Computed values

compound; space group; system; measured; functional; remark; theoretical minimum direct band gap [eV]
tetragonal Al2TeSe4; I4/m; -1% uniaxial strain parallel to [110]; -; PBEsol+D3(BJ); doubtful: the k-points may have missed a band edge, or a crossing of bands; 1.823
monoclinic InAlCl6; C2; ε_biax = +1% in the (001) plane; -; M06-SX; -; 5.736
orthorhombic AlB2PAs2; Imm2; under 10 GPa; -; r2SCAN50; -; 4.189
ScAl3N4; Amm2; at 20 GPa; -; ωB97X; -; 9.604
Cd2HgBe2S5; R3m; -; -; TM; -; 0.985
orthorhombic Si2N2O; Cmc21; -; -; HSE; -; 6.642
trigonal Sc2GeSb2Te7; P-3m1; ε_biax = +2% in the (0001) plane; -; r²SCAN; -; 0.624
tetragonal Sr2Ca2Bi2S; I4/mmm; -; -; rev-vdW-DF2; -; 0.739
rhombohedral Cd3HgZn3S7; R3m; -; -; HSE; -; 1.667
orthorhombic Tl2ICl; Amm2; +1% biaxial strain parallel to (001), zero out-of-plane strain; -; TASK; -; 3.381
cubic MgTe; F-43m; ε_biax = +2.4% in the (001) plane; unstrained MgTe (F-43m): band gap = 3.5 eV (quoted in the Experimental column of Table 1); r²SCAN; -; 2.918
trigonal CsSrInBr6; P312; -; -; LC-ωPBE+SOC; -; 9.128